Calculated properties

Q: What does GGA-PBEsol give for Cu$_{4}$Zn$_{3}$ (Immm, orthorhombic)?
A: The E$_{form}$ is -0.09 eV per atom.

Task: estimate the GGA-PBEsol result for Lu2ZnNi2 (Immm) (-3% uniaxial strain along [100]).
Answer: N(E) within ~0.2 eV of E$_{F}$ 0.670 states/eV per atom, E(ε) − E(0) 5.631 meV atom⁻¹ and axial stress under uniaxial loading (tensile positive) -3.276 GPa

Task: estimate the LDA result for fcc copper.
Answer: volume per atom 11.0 Å³/atom
Experiment gives it a volume of 11.49 Å³/atom (180 K, diffraction).

Q: What does r²SCAN give for Y2TaNbO8 (P2)?
A: The optical transition energy (median) is 8.959 eV.